DFT results

Ti2VC3 in P-3m1, no. 164 by PET-OMAD-S (machine-learned potential) → volume per atom 9.5 Å^3/atom
Pb4SnS4Se in R-3m, -2% biaxial strain in the (0001) plane by HISS → volume per atom 25.9 Å^3/atom
AlNH2 in Cm, no. 8 by PBEsol+D3 → volume per atom 9.3 Å^3/atom
Cd3Zn4S7 in R3m, no. 160 by SevenNet-l3i5 (machine-learned potential) → volume per atom 22.7 Å^3/atom
LaN (lanthanum nitride) in I-43m, no. 217 by r2SCAN+D4 → volume per atom 28.2 Å^3/atom [experiment: LaN (Fm-3m): volume = 18.50 Å³/atom (diffraction)]
KNaCdS2 in I-4m2, no. 119 by PET-OMAD-S (machine-learned potential) → volume per atom 25.0 Å^3/atom
Ba2NiPt2 in P-3m1, no. 164 by HISS → volume per atom 32.0 Å^3/atom
In2Ga2SSe3 in Cm by r2SCAN+D3(BJ)-ATM+SOC → volume per atom 26.3 Å^3/atom
Ti3In in I4/mmm, no. 139, +2% [001] uniaxial strain by LDA → volume per atom 16.9 Å^3/atom
Ca3SnSe4 in P4/mmm, at 0.5 GPa by HISS → volume per atom 26.3 Å^3/atom
CaRuZn2 in P4/mmm, no. 123 by SCAN → volume per atom 17.1 Å^3/atom
ZnInAlO4 in Imma, no. 74 by r2SCAN → volume per atom 11.1 Å^3/atom
YSc2GaN4 in Cmmm, -0.8% biaxial strain in the (001) plane by PET-OMat-S (machine-learned potential) → volume per atom 11.8 Å^3/atom
Cs2PbCl2At2 in I4/mmm, no. 139, external pressure of 3 GPa by HSE06 → volume per atom 39.8 Å^3/atom
SrZn2AlGe in Fmm2 by HSEsol → volume per atom 20.0 Å^3/atom
PbCd2SSe2 in P-3m1, no. 164 by PBEsol → volume per atom 23.3 Å^3/atom